{"compound": "delafossite AgScO2", "space_group": "R-3m", "system": "carriers: holes", "method": "HSE06 with spin-orbit coupling where it matters, averaged at 300 K, over all directions", "HSE06 mean hole effective mass mh* [mₑ]": 0.95}
{"compound": "ordered SiTe0.5S1.5", "space_group": "P2_1", "method": "r²SCAN+rVV10", "rigidity modulus [GPa]": 8, "Young modulus [GPa]": 20}
{"compound": "YRhPdSb", "space_group": "P4/nmm", "method": "r2SCAN", "V/N [A^3/atom]": 19}
{"compound": "double perovskite Cs2AgInF6", "space_group": "Fm-3m", "method": "r²SCAN, quasi-harmonic to first order", "mean linear thermal expansion coefficient at 300 K from r2SCAN [ppm/°C]": 20.2, "Grüneisen γ (300 K, r²SCAN)": 1.39, "αV BT (300 K, r²SCAN) [MPa/K]": 2.84}
{"compound": "Pb2HfTiO6", "space_group": "R3", "method": "r2SCAN", "heat of formation [eV atom⁻¹]": -2.6}
{"compound": "SrLaAlSiO6", "space_group": "F-43m", "system": "temperature: 300", "method": "Boltzmann equation in the hybrid HSE06", "HSE06 lattice thermal conductivity κ_lat at 300 K, averaged over x, y and z [W/(m·K)]": 12.4, "HSE06-BTE phonon thermal conductivity at 300 K, minimised over all directions [W/(m·K)]": 12.38, "κL anisotropy (max/min) at 300 K from the HSE06 phonon BTE": 1.00, "mean frequency-normalised phonon linewidth at 300 K from HSE06 Boltzmann transport [%]": 1.80, "coherence fraction κC/κL at 300 K (HSE06, BTE) [%]": 6.00}
{"compound": "Si16BC14N", "space_group": "P1", "method": "r2SCAN", "heat of formation [eV atom⁻¹]": -0.3}
{"compound": "CdSe2O5", "space_group": "C2/c", "method": "r²SCAN+D4", "V/N [A^3/atom]": 15, "measured": "volume = 14.89 Å³/atom (298 K, diffraction)"}
{"compound": "CdSb2", "space_group": "P2_1/c", "method": "r²SCAN+rVV10", "bulk modulus B [GPa]": 38}
{"compound": "Mn2NTe", "space_group": "P4/nmm", "method": "r2SCAN", "theoretical energy band gap [eV]": 0.0}
{"compound": "Al20Si4P15", "space_group": "Pmma", "method": "r2SCAN", "energy relative to competing phases [meV atom⁻¹]": 49, "E_coh [eV atom⁻¹]": 4.15, "N(EF) [per eV per atom]": 0.09}
{"compound": "CdZnSi2As4", "space_group": "I-4", "method": "HSE06, on the structure from r²SCAN, of the electrons alone, at long wavelengths", "birefringence at the HSE06 level": 0.011, "HSE06 refractive index": 3.241}
{"compound": "LiGaAl2O5", "space_group": "Ima2", "method": "r²SCAN, for one domain at 0 K", "absolute c-axis piezoelectric strain coefficient d33 [pC/N]": 4.5}
{"compound": "α-tin selenide", "space_group": "Pnma", "system": "carriers: electrons", "method": "a thermal average over PBEsol's bands (fitted to HSE06's, with spin-orbit coupling)", "HSE06 conductivity effective mass of electrons [mₑ]": 0.260}
{"compound": "Ca3WN3", "space_group": "Cmcm", "method": "a learned potential, on a structure that the potential relaxed and DFT didn't", "volume of the MLFF-optimized structure without DFT optimization [A^3/atom]": 16.29, "formation energy from a machine-learning potential on its own relaxed structure without DFT relaxation [eV atom⁻¹]": -0.933, "MLIP energy above competing phases (MLIP-relaxed structure, no DFT relaxation) [meV atom⁻¹]": 19}
{"compound": "delafossite silver aluminate", "space_group": "R-3m", "method": "r²SCAN+rVV10", "crystal density [g/cm³]": 6.36, "energy relative to competing phases [meV atom⁻¹]": -60, "E_coh [eV atom⁻¹]": 5.37}
{"compound": "NaIrSe2", "space_group": "Fd-3m", "method": "r²SCAN+rVV10", "V/N [A^3/atom]": 20}
{"compound": "Y2CF2", "space_group": "P-3m1", "method": "r2SCAN", "crystal density [g/cm³]": 5.15, "energy relative to competing phases [meV atom⁻¹]": -105, "E_coh [eV atom⁻¹]": 6.23}
{"compound": "BeB10C4", "space_group": "C2", "method": "HSE06", "theoretical minimum direct energy gap [eV]": 2.27}
{"compound": "KMnHTe", "space_group": "Cmcm", "method": "r²SCAN+rVV10", "bulk modulus B [GPa]": 19}
{"compound": "nitryl fluoride", "space_group": "Aea2", "method": "r²SCAN+rVV10", "heat of formation [eV atom⁻¹]": -0.5}
{"compound": "ZnCoRhO4", "space_group": "P4_122", "method": "r2SCAN", "rigidity modulus [GPa]": 77, "Young modulus [GPa]": 206}
{"compound": "NaFe4P12", "space_group": "Im-3", "method": "r2SCAN", "V/N [A^3/atom]": 14}
{"compound": "K2B2OS4", "space_group": "Pbcn", "method": "HSE06", "magnetization M [μB per atom]": 0.0}